DFT results

| Formula | Symmetry | Case | lab value | Functional | Remark | Result |
|---|---|---|---|---|---|---|
| HfTeH2 | R3m | neutral H vacancy (site 2 of 2), 64-atom cell | - | r2SCAN | - | average outward displacement of the defect's nearest neighbors -0.074 Å; largest displacement of a host atom 0.240 Å |
| orthorhombic Ag₂TeS | Cmc2₁ | (100) face, 6.7 Å thick film | - | HSE12s | - | calculated band gap 1.31 eV |
| orthorhombic indium rhodium oxide (InRhO₃) | Pnma | (001) face, 7.9 Å thick film | - | HSE03 | - | conduction band minimum below the vacuum level 4.17 eV |
| tetragonal Ag₂ZnAsS₄ | I4̄ | - | - | HSE06 | - | calculated band gap 0.00 eV |
| tetragonal Sr-Y-Zn compound SrY₃Zn₄ | P4/mmm | - | - | WC | - | electronic density of states near the Fermi level (within about 0.4 eV) 0.821 states/eV per atom |
| hexagonal Fe-Co compound FeCo₅ | P6̄2m | (101̄0) face, 14.8 Å thick film | - | r2SCAN | - | electronic density of states near the Fermi level (within about 0.2 eV) 0.931 states/eV per atom; spin polarization P close to the Fermi level -72.07 %; largest local spin magnetic moment μ_spin 2.747 Bohr magnetons |
| BaPdGa | P63/mmc | neutral O interstitial, 24-atom cell | - | r2SCAN | - | electronic density of states near the Fermi level (within about 0.4 eV) 0.670 states/eV per atom |
| monoclinic scandium indium gallium nitride (ScInGa₂N₄) | C2/m | (010) face, 4.7 Å thick film | - | PET-OMAD-S (machine-learned potential) | - | γ_surf 2.06 J m-2 |
| rhombohedral scandium sesquitelluride | R3̄c | (101̄1) face, 8.9 Å thick film | - | HISS | - | ionisation energy 6.01 eV |
| Hf3Zr2Se7Te3 | P3m1 | S substituting for Se (site 6 of 7), 1 in 21 | - | rVV10 | - | electronic density of states near the Fermi level (within about 0.4 eV) 0.252 states/eV per atom |
| triclinic vanadium(IV) oxide | P1̄ | (100) face, 13.8 Å thick film | bulk VO2 (P-1): band gap 0.6 eV (infrared micro-reflectance and micro-ellipsometry) | HSE06 | - | calculated band gap 1.65 eV |
| tetragonal Ta-Al compound Ta₄Al₅ | I4/mmm | neutral Ta vacancy, 27-atom supercell | - | HSE12s | - | electronic density of states near the Fermi level (within about 0.4 eV) 0.382 states/eV per atom |
| orthorhombic Sr-La-Co compound SrLaCo | Cmcm | - | - | r2SCAN | - | unit cell dimension a 4.033 Å; b 25.13 Å; lattice parameter c 3.991 Å; mass per unit volume 4.688 g/cm³; avg. NN distance rNN 3.052 Å; shortest interatomic distance 2.250 Å |
| rhombohedral zirconium vanadium selenide (Zr₃VSe₈) | R3̄m | - | - | HSE06+D3(BJ) | doubtful: it includes the strain energy of another functional's geometry | enthalpy of formation -1.28 eV atom⁻¹ |
| triclinic Cd₄As₅P₃ | P1 | - | - | r2SCAN | - | electron band mass 0.52 m_e |
| monoclinic Sr-Ca compound Sr₅Ca₂ | C2/m | (001) face, 9.1 Å thick film | - | rev-vdW-DF2 | - | workfunction 2.40 eV |